Calculated properties

La(CN2)F (Pmmm, no. 47)
functional: DFT-HSE06
calculated energy gap: 4.27 eV

CsCu3O2 (P-3m1, no. 164)
functional: DD-r2SCANH with spin-orbit coupling
calculated energy gap: 3.31 eV

LaMgSbO (P4/nmm)
functional: DFT-HSE06
calculated energy gap: 1.43 eV

ScTi2NbB4 (Pmm2, no. 25)
functional: DFT-r2SCAN
calculated energy gap: 0.00 eV

CsLiZnSe2 (I-4m2)
functional: DFT-HSE06
calculated energy gap: 3.07 eV

Ce2BeSi3 (P-6m2, no. 187)
functional: DFT-PBE
calculated energy gap: 0.00 eV

magnesium sulphate (I4_1/amd, no. 141)
functional: DFT-r2SCAN
calculated energy gap: 6.75 eV

NaLiBi2Te4 (R-3m, no. 166)
functional: DFT-HSE06
calculated energy gap: 1.56 eV

K2PtSe2 (Immm, no. 71)
functional: DFT-HSE06
calculated energy gap: 2.00 eV

RbTlCl2 (P4/mmm, no. 123)
functional: DFT-HSE06
calculated energy gap: 3.66 eV

Ag6BiO8 (Fm-3m)
functional: DFT-r2SCAN
calculated energy gap: 0.00 eV

HfMoSi (P-62m)
functional: DFT-r2SCAN
calculated energy gap: 0.00 eV

Cs4ZnGe3Cl12 (R3m, no. 160), start: r²SCAN
functional: GW (G0W0 from r2SCAN)
calculated energy gap: 3.63 eV

CaBi (P6_3/mmc, no. 194), spin-restricted
functional: DFT-r2SCAN
calculated energy gap: 0.00 eV

potassium tetraperoxovanadate(V) (I-42m, no. 121)
functional: DD-r2SCANH
calculated energy gap: 5.30 eV

Sc5Pt2 (C2/c)
functional: DFT-PBE
calculated energy gap: 0.00 eV

ZnIn2Se4 (Amm2)
functional: DFT-HSE06
calculated energy gap: 1.02 eV
experimental value: ZnIn2Se4 (defect chalcopyrite, I-4): band gap 1.82 eV (298 K)

BaB2O3F2 (P31m, no. 157)
functional: DFT-r2SCAN
calculated energy gap: 7.76 eV

Hg6(AsO4)(BO3) (R3, no. 146)
functional: DFT-r2SCAN
calculated energy gap: 1.87 eV

Tl2SbF5 (I4mm, no. 107)
functional: vdW-DF-cx
calculated energy gap: 3.33 eV

YAc2CoO6 (R-3)
functional: r2SCAN+U
calculated energy gap: 3.27 eV

ordered K0.6Na0.4I (Immm, no. 71)
functional: DFT-HSE06
calculated energy gap: 4.80 eV

CaBe2Cl6 (C2/c, no. 15)
functional: r2SCAN+rVV10
calculated energy gap: 5.92 eV

WSb2O6 (P2_1, no. 4)
functional: DFT-HSE06
calculated energy gap: 2.71 eV
experimental value: WSb2O6 (P-1): band gap 2.38 eV (nanostructure, UV-vis absorption edge of a suspension)

NaCdAs (Pnma, no. 62)
functional: DFT-HSE06
calculated energy gap: 0.23 eV

Li2AgBiSe3 (P-1, no. 2)
functional: DFT-HSE06
calculated energy gap: 2.13 eV

SnBi2Po2Te2 (R-3m, no. 166)
functional: DFT-HSE06
calculated energy gap: 0.42 eV

ordered Ge0.875Si0.125 (P-43m, no. 215)
functional: DFT-HSE06
calculated energy gap: 0.87 eV

ZrBe2Ge2 (P-3m1, no. 164)
functional: DFT-r2SCAN
calculated energy gap: 0.00 eV

Zn2PF (P21)
functional: DD-r2SCANH with spin-orbit coupling
calculated energy gap: 2.72 eV

CsScHf2O6 (Imm2, no. 44)
functional: DFT-HSE06
calculated energy gap: 6.23 eV

K2(ClF4)(HF2) (P-1, no. 2)
functional: DFT-HSE06
calculated energy gap: 6.08 eV